{"compound": "UO2F2", "system": "sheet", "method": "SOGGA", "E_vac − E_VBM [eV]": 8.8}
{"compound": "Na₃LaCl₆", "space_group": "R3̄", "system": "Va_Na⁰ (site 1 of 2), 30-atom cell, μi = μi(pure element)", "method": "MACE-MPA-0 (machine-learned potential)", "formation enthalpy [eV]": 3.3}
{"compound": "SnSiGe₂", "space_group": "P3m1", "system": "Mn_Si (next to 1 Ge and 3 Si), site fraction 1/8", "method": "PBEsol", "remark": "doubtful", "DOS near EF (about ±0.4 eV) [states/eV per atom]": 0.239}
{"compound": "beta-CsBiS₂ (001) surface", "system": "d_slab = 10.8 Å", "method": "CHGNet 0.3.0+D3(BJ) (machine-learned potential)", "surface formation energy [J/m2]": 0.3}
{"compound": "Mn2AgAl3", "space_group": "P4/mmm", "method": "PBEsol", "V/N [Å³ per atom]": 14}
{"compound": "Hf2Cu3Ga", "space_group": "Fmmm", "system": "Ag substituting for Cu (site 1 of 2), 5.56% Ag", "method": "r²SCAN", "remark": "doubtful: the cells may differ in a second way, such as a distortion that only some of them made, so their differences needn't come from the stated change", "DOS near EF (about ±0.4 eV) [states/eV per atom]": 0.641}
{"compound": "TiWCr₂N₂ (110) surface", "space_group": "P4mm", "system": "d_slab = 4.1 Å", "method": "HSE12+SOC", "remark": "doubtful: it includes the strain energy of another functional's geometry", "surface formation energy [J/m2]": 2.2}
{"compound": "RaCdSbF", "space_group": "P4/nmm", "system": "Cd_Sb⁰, supercell of 32 atoms", "method": "HSE06", "calculated energy gap between occupied and unoccupied states [eV]": 0.000}
{"compound": "Ca₂Zn₇In", "space_group": "C222", "system": "Cu_Zn (site 3 of 5), site fraction 1/21", "method": "r2SCAN+D3(BJ)", "substitutional energy [eV]": 0.4}
{"compound": "Zr₂NiCu (001) surface", "space_group": "P2₁/m", "system": "d_slab = 17.8 Å", "method": "PBEsol", "DOS near EF (about ±0.2 eV) [states/eV per atom]": 0.981}
{"compound": "6H-ZnS", "space_group": "P63mc", "system": "As substituting for Zn (site 2 of 3), 1 in 24", "method": "LDA", "total spin magnetic moment of the cell [Bohr magnetons]": 0.993, "largest single-site spin moment (m_max) [Bohr magnetons]": 0.640}
{"compound": "scheelite-type lutetium orthovanadate", "space_group": "I4₁/a", "system": "Gd_Lu, site fraction 1/4", "method": "PBEsol", "substitutional energy [eV]": -0.1}
{"compound": "AuAg₁₂In₂Sn", "space_group": "P4mm", "system": "Auᵢ⁰, supercell of 32 atoms", "method": "PBEsol", "DOS near EF (about ±0.4 eV) [states/eV per atom]": 0.274}
{"compound": "fluorite-type purple plague", "method": "r²SCAN", "DOS near EF (about ±0.4 eV) [states/eV per atom]": 0.289}
{"compound": "CsCl-type CoSi", "space_group": "Pm-3m", "system": "Nb substituting for Co, 25% Nb", "method": "r2SCAN-L", "remark": "doubtful", "total spin magnetic moment of the cell [Bohr magnetons]": 0.905, "largest single-site spin moment (m_max) [Bohr magnetons]": 0.422}
{"compound": "Zr2Co2Sn", "space_group": "P4/mbm", "system": "(100) surface, 3.5 Å film", "method": "PBEsol", "calculated Eg [eV]": 0.0}
{"compound": "Fe₃B₄", "space_group": "Immm", "method": "PBEsol", "V/N [Å³ per atom]": 8}
{"compound": "InGa₄As₂Sb₃", "space_group": "I4̄m2", "method": "r²SCAN", "unit-cell parameter a [Å]": 4.265, "length of lattice vector c [Å]": 30.24, "mass density [g cm⁻³]": 5.487, "mean NN distance [Å]": 2.581, "minimum atomic pair distance r_min [Å]": 2.524}
{"compound": "SrCa₃MgIn₃", "space_group": "R3m", "method": "PET-OMat-S (machine-learned potential)", "V/N [Å³ per atom]": 30}
{"compound": "La₂FeGe₄", "space_group": "Amm2", "method": "PBEsol+DMFT", "largest paramagnetic-state d-shell local moment at long times [Bohr magnetons]": 0.966, "largest unscreened (instantaneous) d-shell local moment [Bohr magnetons]": 1.908, "quasiparticle mass renormalisation": 1.675}
{"compound": "GaAlNP (110) surface", "space_group": "Pmc2₁", "system": "d_slab = 15.2 Å", "method": "HISS", "calculated lowest direct bandgap [eV]": 2.283}
{"compound": "Ca₃Al₃Si₂NbO₁₄", "space_group": "P321", "system": "Pb_Al, site fraction 1/6", "method": "LDA", "remark": "doubtful", "calculated largest gap near EF [eV]": 1.996}
{"compound": "ScMnNi₃Cu₃", "space_group": "R3", "method": "SCAN+rVV10", "net magnetization [μB/atom]": 0.6}
{"compound": "ScPdSi", "space_group": "Pnma", "system": "(001) surface, 3.7 Å film", "method": "PBEsol", "calculated Eg [eV]": 0.0, "expt.": "bulk ScPdSi (Pnma): band gap = 0 eV (a metal, no gap)"}